Calculated properties

cubic Sn<sub>3</sub>PbTe<sub>4</sub> (space group No. 221) by PET-OMAD-S (machine-learned potential) -> shear modulus (VRH average) 21.30 GPa, Young's modulus (Voigt–Reuss–Hill average) 54.69 GPa, highest Gamma-point phonon wavenumber of the calculated cell 85.59 cm⁻¹, energy relative to the composition-weighted average of PbTe and SnTe in their Fm-3m forms 4.108 meV per atom, Poisson's ratio (Voigt–Reuss–Hill average) 0.284, v<sub>L</sub> (polycrystal) 3.165 km s⁻¹
corundum-type Ga<sub>2</sub>O<sub>3</sub>, under 6 GPa by DFT-PBEsol -> shear modulus (VRH average) 102.0 GPa, Young's modulus (Voigt–Reuss–Hill average) 268.6 GPa, elastic stiffness constant C<sub>11</sub> 417.8 GPa, elastic stiffness constant C<sub>12</sub> 198.9 GPa, elastic stiffness constant C<sub>13</sub> 154.7 GPa; vs observed: Ga2O3 (R-3c): Young's modulus = 283.4 GPa (film, (0001) face, nanoindentation); Ga2O3 (β, C2/m) at ambient pressure: shear modulus = 88 GPa (298 K, Voigt average of measured single-crystal stiffnesses)
wurtzite ZnS (space group P63mc), +2.4% uniaxial strain along [0001] by DFT-PBEsol -> shear modulus (VRH average) 34.26 GPa, Young's modulus (Voigt–Reuss–Hill average) 89.13 GPa, elastic stiffness constant C<sub>11</sub> 124.2 GPa, elastic stiffness constant C<sub>12</sub> 56.73 GPa, elastic stiffness constant C<sub>13</sub> 40.60 GPa; vs observed: unstrained ZnS (P63mc): shear modulus = 33.3 GPa (single crystal), Young's modulus = 87.3 GPa (single crystal), C11 = 131.2 GPa, C12 = 59 GPa (single crystal, ultrasonic), C13 = 50.9 GPa
Zr2Fe (space group I4/mcm) by PET-OMAD-S (machine-learned potential) -> shear modulus (VRH average) 24.99 GPa, Young's modulus (Voigt–Reuss–Hill average) 69.98 GPa, elastic stiffness constant C<sub>11</sub> 171.8 GPa, elastic stiffness constant C<sub>12</sub> 118.9 GPa, elastic stiffness constant C<sub>13</sub> 77.90 GPa, elastic stiffness constant C<sub>33</sub> 166.5 GPa
rhombohedral GaInN<sub>2</sub> (space group No. 166) by PET-MAD-S 1.6 (machine-learned potential) -> shear modulus (VRH average) 108.3 GPa, Young's modulus (Voigt–Reuss–Hill average) 277.7 GPa, elastic stiffness constant C<sub>11</sub> 382.2 GPa, elastic stiffness constant C<sub>12</sub> 155.2 GPa, elastic stiffness constant C<sub>13</sub> 99.45 GPa, elastic stiffness constant C<sub>33</sub> 438.9 GPa
MgGeO<sub>3</sub> ilmenite by PET-OMAD-S (machine-learned potential) -> shear modulus (VRH average) 94.89 GPa, Young's modulus (Voigt–Reuss–Hill average) 240.8 GPa, elastic stiffness constant C<sub>11</sub> 347.8 GPa, elastic stiffness constant C<sub>12</sub> 134.4 GPa, elastic stiffness constant C<sub>13</sub> 87.16 GPa, elastic stiffness constant C<sub>33</sub> 272.6 GPa
tetragonal CaPbSe<sub>2</sub> (space group No. 123) by DFT-PBEsol -> shear modulus (VRH average) 29.81 GPa, Young's modulus (Voigt–Reuss–Hill average) 75.41 GPa, highest Gamma-point phonon wavenumber of the calculated cell 162.6 cm⁻¹, Poisson's ratio (Voigt–Reuss–Hill average) 0.265, v<sub>L</sub> (polycrystal) 3.872 km s⁻¹, speed of sound (shear waves, polycrystal) 2.190 km s⁻¹
diamond-cubic Ge by DFT-PBEsol -> shear modulus (VRH average) 48.16 GPa, Young's modulus (Voigt–Reuss–Hill average) 116.9 GPa, elastic stiffness constant C<sub>11</sub> 115.2 GPa, elastic stiffness constant C<sub>12</sub> 44.25 GPa, elastic stiffness constant C<sub>44</sub> 59.08 GPa, Poisson's ratio (Voigt–Reuss–Hill average) 0.213; vs observed: shear modulus = 55 GPa (polycrystal, 298 K), Young's modulus = 132 GPa, C11 = 124 GPa (diamond, 298 K, ultrasound), C12 = 48.26 GPa, C44 = 67 GPa (cubic, single crystal, 298 K, adiabatic), Poisson's ratio = 0.278 (close to -s12/s11, cube-axis value)
cubic BeWO<sub>4</sub> (space group No. 216) by DFT-r2SCAN -> shear modulus (VRH average) 29.93 GPa, Young's modulus (Voigt–Reuss–Hill average) 80.65 GPa, Poisson's ratio (Voigt–Reuss–Hill average) 0.347, v<sub>L</sub> (polycrystal) 6.000 km s⁻¹, speed of sound (shear waves, polycrystal) 2.904 km s⁻¹
trigonal BaGaSiH (space group No. 156) by PET-OMAD-S (machine-learned potential) -> shear modulus (VRH average) 35.97 GPa, Young's modulus (Voigt–Reuss–Hill average) 86.80 GPa, elastic stiffness constant C<sub>11</sub> 117.9 GPa, elastic stiffness constant C<sub>12</sub> 29.93 GPa, elastic stiffness constant C<sub>13</sub> 27.34 GPa, elastic stiffness constant C<sub>33</sub> 60.86 GPa
Sc2AlC2 (space group I4/mmm) by PET-OMAD-S (machine-learned potential) -> shear modulus (VRH average) 98.00 GPa, Young's modulus (Voigt–Reuss–Hill average) 233.7 GPa, elastic stiffness constant C<sub>11</sub> 240.6 GPa, elastic stiffness constant C<sub>12</sub> 74.62 GPa, elastic stiffness constant C<sub>13</sub> 47.35 GPa, elastic stiffness constant C<sub>33</sub> 324.9 GPa
cubic CdIn<sub>2</sub> (space group No. 225) by PET-OMAD-S (machine-learned potential) -> shear modulus (VRH average) 4.83 GPa, Young's modulus (Voigt–Reuss–Hill average) 13.92 GPa, elastic stiffness constant C<sub>11</sub> 45.09 GPa, elastic stiffness constant C<sub>12</sub> 35.95 GPa, elastic stiffness constant C<sub>44</sub> 5.02 GPa, Poisson's ratio (Voigt–Reuss–Hill average) 0.441
Ti2CuAl (space group P4/mmm) by MACE-MPA-0 (machine-learned potential) -> shear modulus (VRH average) 51.51 GPa, Young's modulus (Voigt–Reuss–Hill average) 134.8 GPa, Poisson's ratio (Voigt–Reuss–Hill average) 0.308, v<sub>L</sub> (polycrystal) 6.031 km s⁻¹, speed of sound (shear waves, polycrystal) 3.174 km s⁻¹, Debye temperature (elastic) 427.3 K
rhombohedral TlYS<sub>2</sub> (space group No. 166) by PET-OMAD-S (machine-learned potential) -> shear modulus (VRH average) 27.66 GPa, Young's modulus (Voigt–Reuss–Hill average) 70.08 GPa, elastic stiffness constant C<sub>11</sub> 88.50 GPa, elastic stiffness constant C<sub>12</sub> 26.66 GPa, elastic stiffness constant C<sub>13</sub> 32.96 GPa, elastic stiffness constant C<sub>33</sub> 88.67 GPa
trigonal HfSiC<sub>2</sub> (space group No. 156) by DFT-PBEsol -> shear modulus (VRH average) 61.22 GPa, Young's modulus (Voigt–Reuss–Hill average) 164.0 GPa, elastic stiffness constant C<sub>11</sub> 284.6 GPa, elastic stiffness constant C<sub>12</sub> 102.3 GPa, elastic stiffness constant C<sub>13</sub> 131.3 GPa
hcp Tc (space group No. 194) by PET-OMAD-S (machine-learned potential) -> shear modulus (VRH average) 103.5 GPa, Young's modulus (Voigt–Reuss–Hill average) 275.9 GPa, elastic stiffness constant C<sub>11</sub> 396.9 GPa, elastic stiffness constant C<sub>12</sub> 230.8 GPa, elastic stiffness constant C<sub>13</sub> 191.3 GPa, elastic stiffness constant C<sub>33</sub> 464.2 GPa; vs observed: shear modulus = 124 GPa (hcp, polycrystal, 78 K), Young's modulus = 322 GPa (hcp)
NbV3Fe4Sb4 (space group P-43m) by DFT-PBEsol -> shear modulus (VRH average) 65.48 GPa, Young's modulus (Voigt–Reuss–Hill average) 175.1 GPa, highest Gamma-point phonon wavenumber of the calculated cell 346.0 cm⁻¹, energy relative to the composition-weighted average of NbFeSb and VFeSb in their F-43m forms 11.21 meV per atom, Poisson's ratio (Voigt–Reuss–Hill average) 0.337, v<sub>L</sub> (polycrystal) 5.677 km s⁻¹
cubic LiCu<sub>2</sub>Al (space group No. 225) by PET-OMAD-S (machine-learned potential) -> shear modulus (VRH average) 39.62 GPa, Young's modulus (Voigt–Reuss–Hill average) 103.8 GPa, elastic stiffness constant C<sub>11</sub> 107.0 GPa, elastic stiffness constant C<sub>12</sub> 82.53 GPa, elastic stiffness constant C<sub>44</sub> 82.24 GPa, Poisson's ratio (Voigt–Reuss–Hill average) 0.309
rock-salt CsBr by PET-OMAD-S (machine-learned potential) -> shear modulus (VRH average) 5.51 GPa, Young's modulus (Voigt–Reuss–Hill average) 14.36 GPa, elastic stiffness constant C<sub>11</sub> 28.61 GPa, elastic stiffness constant C<sub>12</sub> 3.80 GPa, elastic stiffness constant C<sub>44</sub> 2.98 GPa, highest Gamma-point phonon wavenumber of the calculated cell 73.07 cm⁻¹; vs observed: CsBr (Pm-3m): shear modulus = 8.8 GPa, Young's modulus = 22 GPa
MgCd2Te3 (space group P3m1) by DFT-PBEsol -> shear modulus (VRH average) 13.26 GPa, Young's modulus (Voigt–Reuss–Hill average) 35.80 GPa, elastic stiffness constant C<sub>11</sub> 61.64 GPa, elastic stiffness constant C<sub>12</sub> 31.37 GPa, elastic stiffness constant C<sub>13</sub> 27.16 GPa
tetragonal ScGaAl<sub>2</sub>N<sub>4</sub> (space group No. 111), under biaxial strain of +1.2% in the (001) plane by DFT-PBEsol -> shear modulus (VRH average) 76.35 GPa, Young's modulus (Voigt–Reuss–Hill average) 199.9 GPa, elastic stiffness constant C<sub>11</sub> 242.7 GPa, elastic stiffness constant C<sub>12</sub> 134.1 GPa, elastic stiffness constant C<sub>13</sub> 149.0 GPa
3C-SiC by PET-OMAD-S (machine-learned potential) -> shear modulus (VRH average) 172.9 GPa, Young's modulus (Voigt–Reuss–Hill average) 408.1 GPa, elastic stiffness constant C<sub>11</sub> 369.9 GPa, elastic stiffness constant C<sub>12</sub> 134.2 GPa, elastic stiffness constant C<sub>44</sub> 223.6 GPa, Poisson's ratio (Voigt–Reuss–Hill average) 0.180; vs observed: shear modulus = 192 GPa (zinc blende (3C, beta), quoted earlier experiment), Young's modulus = 448 GPa (3C), C11 = 390 GPa (cubic), C12 = 132 GPa (give or take 10), C44 = 256 GPa (zinc blende (3C, beta), quoted earlier experiment), Poisson's ratio = 0.19 (β)
Li5Mg3 (space group Cmmm) by PET-OMAD-S (machine-learned potential) -> shear modulus (VRH average) 11.67 GPa, Young's modulus (Voigt–Reuss–Hill average) 29.71 GPa, highest Gamma-point phonon wavenumber of the calculated cell 331.9 cm⁻¹, Poisson's ratio (Voigt–Reuss–Hill average) 0.273, v<sub>L</sub> (polycrystal) 5.768 km s⁻¹, speed of sound (shear waves, polycrystal) 3.224 km s⁻¹
dolomite CaMgC<sub>2</sub>O<sub>6</sub> by DFT-PBEsol -> shear modulus (VRH average) 45.88 GPa, Young's modulus (Voigt–Reuss–Hill average) 118.8 GPa, elastic stiffness constant C<sub>11</sub> 205.9 GPa, elastic stiffness constant C<sub>12</sub> 71.40 GPa, elastic stiffness constant C<sub>13</sub> 61.73 GPa; vs observed: shear modulus = 45.7 GPa (dolomite, single crystal, 298 K, isotropic average), Young's modulus = 116.6 GPa (dolomite), C11 = 205 GPa (ultrasonic), C12 = 71 GPa (dolomite, 298 K), C13 = 57.4 GPa (ultrasonic)
zircon-type LuAsO<sub>4</sub> by DFT-PBEsol -> shear modulus (VRH average) 64.15 GPa, Young's modulus (Voigt–Reuss–Hill average) 167.9 GPa, elastic stiffness constant C<sub>11</sub> 257.6 GPa, elastic stiffness constant C<sub>12</sub> 46.22 GPa, elastic stiffness constant C<sub>13</sub> 100.7 GPa
orthorhombic SnGe<sub>3</sub>O<sub>8</sub> (space group No. 71) by DFT-PBEsol -> shear modulus (VRH average) 110.4 GPa, Young's modulus (Voigt–Reuss–Hill average) 282.6 GPa, highest Gamma-point phonon wavenumber of the calculated cell 819.0 cm⁻¹, energy relative to the composition-weighted average of SnO<sub>2</sub> and GeO<sub>2</sub> in their P42/mnm forms 38.41 meV per atom, Poisson's ratio (Voigt–Reuss–Hill average) 0.280, v<sub>L</sub> (polycrystal) 7.549 km s⁻¹
tetragonal RhNiTi<sub>2</sub> (space group No. 123) by MACE-MPA-0 (machine-learned potential) -> shear modulus (VRH average) 32.01 GPa, Young's modulus (Voigt–Reuss–Hill average) 89.78 GPa, elastic stiffness constant C<sub>11</sub> 172.9 GPa, elastic stiffness constant C<sub>12</sub> 126.6 GPa, elastic stiffness constant C<sub>13</sub> 154.1 GPa, elastic stiffness constant C<sub>33</sub> 194.5 GPa
Sb2AlP3 (space group I-4m2) by PET-OMat-S (machine-learned potential) -> shear modulus (VRH average) 10.76 GPa, Young's modulus (Voigt–Reuss–Hill average) 30.21 GPa, elastic stiffness constant C<sub>11</sub> 67.41 GPa, elastic stiffness constant C<sub>12</sub> 27.27 GPa, elastic stiffness constant C<sub>13</sub> 46.98 GPa, elastic stiffness constant C<sub>33</sub> 142.0 GPa
defect chalcopyrite HgAl<sub>2</sub>Te<sub>4</sub> by PET-MAD-S 1.6 (machine-learned potential) -> shear modulus (VRH average) 17.68 GPa, Young's modulus (Voigt–Reuss–Hill average) 44.41 GPa, elastic stiffness constant C<sub>11</sub> 44.80 GPa, elastic stiffness constant C<sub>12</sub> 19.32 GPa, elastic stiffness constant C<sub>13</sub> 25.03 GPa, elastic stiffness constant C<sub>33</sub> 45.82 GPa
cubic BP, ε_[111] = +1.5%, uniaxial by DFT-PBEsol -> shear modulus (VRH average) 161.2 GPa, Young's modulus (Voigt–Reuss–Hill average) 363.1 GPa, strain energy per atom 2.955 meV per atom, uniaxial stress (+ tensile, − compressive) 6.001 GPa, Poisson's ratio (Voigt–Reuss–Hill average) 0.126; vs observed: unstrained BP (F-43m): shear modulus = 136 GPa, Young's modulus = 362 GPa (polycrystal, nanoindentation), Poisson's ratio = 0.19
tetragonal In<sub>2</sub>GaP<sub>3</sub> (space group No. 119) by PET-OMAD-S (machine-learned potential) -> shear modulus (VRH average) 34.22 GPa, Young's modulus (Voigt–Reuss–Hill average) 88.12 GPa, elastic stiffness constant C<sub>11</sub> 122.2 GPa, elastic stiffness constant C<sub>12</sub> 29.97 GPa, elastic stiffness constant C<sub>13</sub> 53.99 GPa, elastic stiffness constant C<sub>33</sub> 102.1 GPa
chalcopyrite AgInS<sub>2</sub> by PET-OMAD-S (machine-learned potential) -> shear modulus (VRH average) 15.39 GPa, Young's modulus (Voigt–Reuss–Hill average) 42.58 GPa, elastic stiffness constant C<sub>11</sub> 73.40 GPa, elastic stiffness constant C<sub>12</sub> 55.78 GPa, elastic stiffness constant C<sub>13</sub> 54.72 GPa, elastic stiffness constant C<sub>33</sub> 69.26 GPa